With HSE06@PBE, we obtain for Al3GaO6 (R3) a calculated band gap of 6.71 eV. Experiment gives Al3GaO6 (alloy, R-3c) a band gap of 7.88 eV (film, XPS energy-loss onset).
Calculations on Sr4Bi2O (I4/mmm) with GGA-PBEsol yield a calculated band gap of 0.88 eV.